Calculations on C7H11N3O [P21/m] with r²SCAN+rVV10 yield a mean atomic volume of 8.6 Å³ per atom. In the lab, it shows a volume of 9.08 Å³/atom (123 K, diffraction).
Calculations on NbS2 [R-3m] with r²SCAN+rVV10 yield a real permittivity ε′ at 633 nm of -0.83 and an ε″(633 nm) of 5.8.
With r²SCAN, we obtain for Al2CS [P-4m2] a main component V_zz of the EFG tensor at S of 4.33 ×10²¹ V/m², an EFG asymmetry parameter η at the S site of 0.00, a S quadrupolar coupling constant C_Q (absolute value) of 7.27 MHz and a highest NQR transition frequency for S of 3.63 MHz.
Calculations on orthorhombic Cu2GeTeSe2 [Imm2, #44] with r²SCAN yield a Ge quadrupolar coupling constant C_Q (absolute value) of 20.3 MHz, a highest NQR transition frequency for Ge of 3.28 MHz, a main component V_zz of the EFG tensor at Te of -46.6 ×10²¹ V/m², an EFG asymmetry parameter η at the Te site of 0.39, a main component V_zz of the EFG tensor at Se of 30.8 ×10²¹ V/m² and an EFG asymmetry parameter η at the Se site of 0.00.
Calculations on YPt5Ge [P4/mmm] with r²SCAN yield a bare plasma frequency ω_pl of 4.39 eV, a square root of the mean-square Fermi velocity of 7.51 ×10⁵ m/s, a ρ·λ of 20.2 ×10⁻¹⁶ Ω m², a minimum plasma frequency of 3.54 eV, a maximum Drude plasma frequency of 4.75 eV and a resistivity–mean free path product along the best axis of 16.9 ×10⁻¹⁶ Ω m².
With HSE, we obtain for monoclinic ScPdCaO4 [C2/c, #15] a largest unsigned sphere-projected magnetic moment among palladium sites of 0.51 μB and a largest unsigned sphere-projected magnetic moment among oxygen sites of 0.13 μB.
With r²SCAN, we obtain for tetragonal V2YGe2 [I4/mmm, #139] a reflectance at 450 nm of 48 %, a reflectance at 550 nm of 52 %, a reflectance at 633 nm of 53 % and a reflectance at 650 nm of 54 %.
With r²SCAN, we obtain for monoclinic In2CdAg2 [C2/m, #12] an interband ε_2 at 0.5 eV of 44, an interband ε_2 at 0.75 eV of 29, an interband ε_2 at 1 eV of 28, an interband ε_2 at 1.25 eV of 37, an interband ε_2 at 1.5 eV of 44 and an interband ε_2 at 2 eV of 34.
With r²SCAN, we obtain for hexagonal AgF [P6_3/mmc, #194] an electron mass m* in the basal (ab) plane of 0.44 mₑ and an electron effective mass along the c axis of 0.46 mₑ.
Calculations on monoclinic NbCa7Si2N9 [P2_1/m, #11] with r²SCAN+SOC yield an E_g (r2SCAN+SOC) of 2.41 eV.
Calculations on Ni14GaP [P4/mmm] with r²SCAN yield a bare plasma frequency ω_pl of 3.66 eV, a square root of the mean-square Fermi velocity of 2.17 ×10⁵ m/s, a ρ·λ of 11.0 ×10⁻¹⁶ Ω m², a minimum plasma frequency of 3.37 eV, a maximum Drude plasma frequency of 3.79 eV and a resistivity–mean free path product along the best axis of 10.4 ×10⁻¹⁶ Ω m².
Calculations on K3TaS4 [Pnma] with r²SCAN+rVV10 yield an energy offset between the first and second valence bands of 0.04 eV.
Calculations on Ca2LaPt2 [P21/m] with r²SCAN yield a Pt–Pt nearest-neighbor distance of 2.88 Å, a nearest-neighbour Ca–Pt distance of 2.94 Å and a nearest-neighbour La–Pt distance of 2.95 Å.
Calculations on ZrTa2Pd9 [I4/mmm] with r²SCAN yield a mean atomic volume of 15.5 Å³ per atom.
With r²SCAN, we obtain for hexagonal In4SrBa [P-6m2, #187] a mean atomic volume of 31.5 Å³ per atom.
Calculations on monoclinic ScHgCsI6 [C2, #5] with r²SCAN+rVV10 yield a cesium 5p occupation number per atom of 6.0, an occupied Cs 5p band center relative to the valence band maximum of -7.42 eV, a mercury 5d occupation number per atom of 10, an occupied Hg 5d band center relative to the valence band maximum of -6.07 eV, a scandium 3d occupation number per atom of 1.6 and an iodine 5p occupation number per atom of 5.4.